Simulation summary

r2SCAN gives Au5Zn in P-62m, No. 189 (-1.5% strain applied along the [0001] axis) a mean transverse strain of 0.702 %.

HSE06 gives NiAgIr6 in P4/mmm, No. 123 a volume of 14.1 Å³ per atom.

SOGGA gives SrGeBr6 in R-3m, No. 166 an electron effective mass of 0.27 electron masses.

r2SCAN+D3(BJ) gives PbBiTe3 in P-31m, No. 162 a formation energy of -0.11 eV per atom.

PBEsol gives Si5S6 in C2/m, No. 12 a density of 2.969 g/cm³, a mean distance to the nearest neighbour of 2.410 Å, a lattice constant a of 6.092 Å, a lattice constant b of 10.55 Å, a lattice constant c of 6.127 Å and a β of the conventional cell of 109.2 °.

PBEsol gives Mn5Rh in Cmmm, No. 65 a calculated band gap of 0.00 eV.

r2SCAN gives V5Ru3 in P4/mmm, No. 123 a bulk modulus of 257 GPa.

Experiment gives TiO2 (Pbca) a volume of 10.72 Å³/atom (diffraction). Buckingham (force field) predicts that brookite TiO2 in Pbca has a volume of 10.6 Å³ per atom.

LDA gives Mg3AsCl3 in Pm, No. 6 an electron effective mass of 0.28 electron masses.

HSE12s predicts that Ga3N2P in Cmc21 has a calculated band gap of 3.05 eV.

r2SCAN+D3(BJ) gives C3H12AlN in R3m, No. 160 (same cell size and shape as C3H12GaN) (remark: doubtful) a hole mass (harmonic mean over directions) of 3.310 m_e.

r2SCAN predicts that iron(II) oxide (FeO) in P63/mmc, No. 194 (uud spin arrangement) has a magnetic moment of 0.65 μB per atom.

HSE06 predicts that Mn2Pt10AsP in I4/mmm, No. 139 ((101)-layered antiferromagnetic order) has a volume of 15.5 Å³ per atom.

Experiment gives FeS (NiAs type, P63/mmc) at ambient pressure a magnetic anisotropy constant of 0.01 MJ/m³. PBEsol predicts that iron(II) sulfide (FeS) in P-6m2, No. 187 (under 3 GPa pressure) (remark: not the ground state; doubtful) has a magnetocrystalline anisotropy (positive for an easy axis) of 0.298 meV/atom and a magnetocrystalline anisotropy per volume (positive for an easy axis) of 3.864 MJ/m³.

rev-vdW-DF2 predicts that Mn2SnPb3 in Fmm2, No. 42 (ε_biax = +2.4% in the (001) plane) has a magnetic moment of 0.97 μB per atom.

PET-MAD-S 1.6 (machine-learned potential) predicts that Sn3Pb3STe5 in Cm, No. 8 (ε_biax = -0.8% in the (001) plane) has a volume of 32.6 Å³ per atom.